| Compound | Space group | Case | Theory | Remark | Result | observed |
|---|---|---|---|---|---|---|
| Ta<sub>2</sub>MoCo<sub>8</sub>Ni | P3m1, trigonal | neutral missing Co atom (next to 6 Co, 2 Mo, 1 Ni and 3 Ta), 36-atom simulation cell | GGA-PBEsol | - | electronic DOS in a window of about ±0.4 eV centered on the Fermi energy 1.310 states/eV per atom; spin polarisation of the electronic states near the Fermi level -17.28 %; cell spin magnetic moment 11.38 μB; maximum spin magnetic moment on a single atom 1.220 μB | - |
| WCoNi<sub>2</sub> | I-4m2, tetragonal | neutral Ni antisite on the W site, 32-atom simulation cell | HSEsol | - | electronic DOS in a window of about ±0.4 eV centered on the Fermi energy 0.502 states/eV per atom | - |
| Ruddlesden-Popper Sr2TiO4 | I4/mmm | Se substituting for O (next to 1 Ti), 5% Se | HISS | - | calculated maximum gap around the Fermi energy 3.467 eV; calculated E<sub>LUMO</sub> − E<sub>HOMO</sub> 3.467 eV | Sr2TiO4 (I4/mmm): optical gap = 3.46 eV (from a Tauc plot for an indirect gap, at an unstated temperature, by diffuse reflectance, on a powder) |
| Pt<sub>2</sub>Te | P6<sub>3</sub>/mmc, hexagonal | - | r²SCAN+SOC | doubtful: it includes the strain energy of another functional's geometry | heat of formation -0.14 eV per atom | - |
| (11-20)-oriented Na<sub>3</sub>LaCl<sub>6</sub> surface | R-3, rhombohedral | 10.5 Å thick film | GGA-PBEsol | - | ionization potential 6.88 eV | - |
| (11-20)-oriented Nb<sub>4</sub>AuSiC<sub>2</sub> surface | P-6m2, hexagonal | 7.9 Å thick film | r²SCAN | - | average nearest-neighbor distance 2.267 Å; slab thickness between the outermost nuclei 6.588 Å; shortest interatomic contact 2.049 Å | - |
| HfTiSiGeO<sub>8</sub> | Imm2, orthorhombic | - | SevenNet-0 (machine-learned potential) | doubtful: the cell and its end members may not have kept one structure | mixing enthalpy with respect to Imm2 HfTiGe<sub>2</sub>O<sub>8</sub> and Imm2 HfTiSi<sub>2</sub>O<sub>8</sub> 4.126 meV atom⁻¹ | - |
| La<sub>6</sub>RhCo | R-3, rhombohedral | substitutional Ru on the Rh site, substituted fraction x = 1/4 | HSE06 | - | energy of substitution 0.84 eV | - |
| RhCo<sub>3</sub> | P6<sub>3</sub>/mmc, hexagonal | - | MACE-MPA-0 (machine-learned potential) | - | min. optical phonon freq. at Γ (imag. as negative) 93.83 1/cm | - |
| Sc<sub>2</sub>FeSiGe | C2/m, monoclinic | - | HSE06 | - | heat of formation -0.58 eV per atom | - |
| Y3Sb2Se | P-3m1 | S substituting for Se, 1 in 4 | GGA-PBEsol | - | energy of substitution -0.30 eV | - |
| HfTiN<sub>2</sub>O | I4mm, tetragonal | substitutional Zr on the Ti site, substituted fraction x = 1/5 | LDA | doubtful: it includes the strain energy of another functional's geometry | energy of substitution -0.39 eV | - |
| Sc<sub>4</sub>Rh<sub>7</sub>Ge<sub>6</sub> | Im-3m, cubic | substitutional Al on the Ge site, substituted fraction x = 1/12 | r²SCAN+SOC | - | electronic DOS in a window of about ±0.4 eV centered on the Fermi energy 0.425 states/eV per atom | - |
| RhPtPdSn | Pmmm, orthorhombic | neutral Pt antisite on the Sn site, 32-atom simulation cell | r²SCAN | - | electronic DOS in a window of about ±0.4 eV centered on the Fermi energy 0.891 states/eV per atom | - |
| SrAg<sub>2</sub>SnS<sub>3</sub>Se | P1, triclinic | substitutional In on the Sn site, substituted fraction x = 1/4 | PET-OMat-S (machine-learned potential) | - | energy of substitution -0.19 eV | - |
| Ba2Sr4Bi3O2 | I4/mmm | (101) surface, 14.9 Å film | SCAN+rVV10 | - | electronic DOS in a window of about ±0.2 eV centered on the Fermi energy 0.571 states/eV per atom | - |
| TaIrGe | F-43m, cubic | substitutional Pt on the Ir site, substituted fraction x = 1/8 | r²SCAN | doubtful | energy of substitution 1.22 eV | - |
| ScNbCo<sub>4</sub> | F-43m, cubic | substitutional Zn on the Co site, substituted fraction x = 1/16 | SOGGA11 | - | electronic DOS in a window of about ±0.4 eV centered on the Fermi energy 1.312 states/eV per atom | - |
| Nb2MnSi2 | P4/mbm | (100) surface, 9.5 Å film | r²SCAN+rVV10 | not the ground state; doubtful | magnetization M 0.61 μB/atom | - |
| (110)-oriented Mg<sub>2</sub>Hf<sub>2</sub>Ti surface | I4/mmm, tetragonal | 6.4 Å thick film | HSE06 | - | calculated bandgap energy 0.00 eV | - |
| (001)-oriented ScHfAg surface | Pnma, orthorhombic | 6.0 Å thick film | HSE06 | doubtful: it includes the strain energy of another functional's geometry | surface energy per unit area 2.20 J m-2 | - |
| Nb<sub>10</sub>Si<sub>6</sub>C | P-31m, trigonal | neutral missing Nb atom (site 3 of 3), 34-atom cell, chemical potentials of the pure elements | HSE06 | doubtful: it includes the strain energy of another functional's geometry | formation energy E<sub>f</sub> 4.03 eV | - |
| Au<sub>3</sub>Ag<sub>2</sub>In | P2/m, monoclinic | - | PET-OMAD-S (machine-learned potential) | doubtful | heat of formation -0.08 eV per atom | - |
| CaLaAuCu | F-43m, cubic | substitutional Eu on the Ca site, substituted fraction x = 1/8 | PET-OMat-S (machine-learned potential) | - | energy of substitution 0.05 eV | - |
| Zr2AuC | P21/m | neutral Au vacancy, 32-atom cell | r²SCAN | - | electronic DOS in a window of about ±0.4 eV centered on the Fermi energy 0.548 states/eV per atom | - |
| Y<sub>2</sub>PtSi<sub>3</sub> | Fmmm, orthorhombic | neutral missing Y atom (next to 4 Pt and 8 Si), 24-atom simulation cell | r²SCAN+SOC | - | electronic DOS in a window of about ±0.4 eV centered on the Fermi energy 0.308 states/eV per atom | - |
| (001)-oriented BaPdZn<sub>2</sub> surface | Cmcm, orthorhombic | 15.1 Å thick film | GGA-PBEsol | - | electronic DOS in a window of about ±0.2 eV centered on the Fermi energy 0.493 states/eV per atom | - |
| NbCuAl2 | P4/mmm | Zn substituting for Cu, 1 in 8 | r²SCAN | - | lattice parameter a 3.961 Å; c lattice constant 3.779 Å; mean dopant–neighbour distance over the 12 closest atoms 2.783 Å; volume change per atom 0.408 % | - |
| CoCl<sub>3</sub> | - | neutral missing Cl atom in a sheet, in the chlorine-rich limit, using a cell of 32 atoms | r²SCAN+rVV10 | doubtful: the cell isn't fully relaxed | formation energy E<sub>f</sub> 3.01 eV | - |
| V<sub>4</sub>SnC<sub>2</sub>Se | P-6m2, hexagonal | - | GGA-PBEsol | - | elastic modulus C<sub>33</sub> 295.9 GPa; elastic modulus C<sub>44</sub> 104.0 GPa; Hill-averaged Poisson ratio 0.272; polycrystalline longitudinal sound velocity 6.532 km s⁻¹; v<sub>t</sub> (polycrystal) 3.655 km s⁻¹; elastic Debye temperature θ<sub>D</sub> 522.1 K | - |
| KPO<sub>2</sub>H<sub>2</sub> | C2/c, monoclinic | neutral missing H atom, 24-atom simulation cell | LDA | doubtful: the result may have an error that comes from the set-up or the analysis | maximum spin magnetic moment on a single atom 0.196 μB | - |
| (110)-oriented TiMoN surface | I4<sub>1</sub>md, tetragonal | 7.4 Å thick film | r²SCAN | - | work function φ 3.45 eV | - |